DFT results

[PET-OMat-S (machine-learned potential)] HfW2CrN2 (P4mm): formation energy from the elements = -0.60 eV atom⁻¹
[PBEsol] ZrTiN2 (R-3m), neutral N interstitial, 28-atom cell, from the pure elements: formation energy E_f = 3.67 eV
[LDA] monoclinic hafnia(001), 10.3 Å thick film: electron affinity (EA) = 3.90 eV; vs experimental value: HfO2 (phase not stated): electron affinity = 2.5 eV
[PBE+D3(BJ)] CaGa2 (P63/mmc), neutral Ca vacancy, 24-atom cell, Ga-rich (remark: doubtful: it includes the strain energy of another functional's geometry): formation energy E_f = 0.84 eV
[PBEsol] monoclinic Co1 Na2 O4 Ru1(010) (C2/m, monoclinic), 6.1 Å thick film: degree of spin polarisation around E_F = -10.56 %, maximum spin magnetic moment on a single atom = 2.538 Bohr magnetons
[r2SCAN] orthorhombic Cd1 Se2 Te2 Zn3 (Cmm2, orthorhombic) (remark: doubtful: it includes the strain energy of another functional's geometry): formation energy from the elements = -0.66 eV atom⁻¹
[PBEsol] Al2BP3 (I-4m2), (100) surface, 3.6 Å film: mean nearest-neighbor separation = 2.108 angstrom, vertical distance between the film's topmost and bottommost nuclei = 3.607 angstrom, minimum interatomic distance = 1.903 angstrom
[HSE06] monoclinic Ge5 S1 Se1 Te3(010) (Cm, monoclinic), 4.1 Å thick film: ionization potential (IP) = 5.23 eV
[PBEsol] pyrite-type ruthenium(IV) oxide(110), 5.1 Å thick film: density of electronic states g(E) within roughly 0.2 eV on either side of the Fermi level = 0.622 states/eV per atom
[rigid-ion Morse (force field)] hexagonal tin dioxide (SnO2) (P6422, hexagonal): volume per atom = 24.0 Å^3/atom; vs experimental value: SnO2 (P42/mnm): volume = 11.97 Å³/atom (diffraction)
[PBE+D3(BJ)] 1T-hafnium disulfide (P-3m1, trigonal), isolated sheet, 3-layer-thick film: calculated band gap E_g = 1.09 eV; vs experimental value: bulk HfS2 (P-3m1): band gap = 2.0 eV (indirect)
[rev-vdW-DF2] Nb4C3 (R-3m), B substituting for C (site 2 of 2), 1 in 12: density of electronic states g(E) within roughly 0.4 eV on either side of the Fermi level = 0.395 states/eV per atom
[PBE] monoclinic Mg5 O6 Zn1 (C2/m, monoclinic): volume per atom = 9.7 Å^3/atom
[PBE0@PBE] orthorhombic Cs2 Se3(100) (Cmc21, orthorhombic), 8.1 Å thick film: ionization potential (IP) = 5.37 eV
[PBEsol] tetragonal Ag1 Mg2(001) (I4/mmm, tetragonal), 20.2 Å thick film: E_vac − E_F = 3.32 eV
[PBEsol] Ga2AsCl (Pmn21), (100) surface, 8.0 Å film: ionization potential (IP) = 5.31 eV
[MACE-MPA-0 (machine-learned potential)] CdHg3S2Te2 (Cmm2): highest zone-center phonon frequency of the computed cell = 223.4 1/cm
[LDA] trigonal S1 Se1 Zr1 (P-3m1, trigonal): volume per atom = 22.3 Å^3/atom
[PBEsol] TiNI, O substituting for N in a sheet, 1 in 8: cell length a = 3.514 angstrom, cell parameter along the b axis = 3.947 angstrom, vertical distance between the top and bottom atoms = 5.687 angstrom, average nearest-neighbor distance at the 4-coordinate dopant site = 2.057 angstrom, relative variation of the area per atom = 0.911 %
[PBEsol] cubic K1 Na1 (Pm-3m, cubic): mass density = 0.993 g/cc, mean nearest-neighbor separation = 4.070 angstrom, mean K–neighbor distance (8 nearest neighbors) = 4.070 angstrom, mean Na–neighbor distance (8 nearest neighbors) = 4.070 angstrom
[r2SCAN] LiF (Fm-3m), neutral Li vacancy, 32-atom cell, Li-rich: formation energy E_f = 7.40 eV
[PET-OMAD-S (machine-learned potential)] orthorhombic Mg3 P1 Sb1 (Cmme, orthorhombic): volume per atom = 24.4 Å^3/atom
[PBEsol] WSiC2 (R3m), (11-20) surface, 4.7 Å film: E_vac − E_F = 4.54 eV
[PBE] full-Heusler VMn2Al(110), 8.1 Å thick film (remark: doubtful: it includes the strain energy of another functional's geometry): E_surf = 2.43 J m⁻²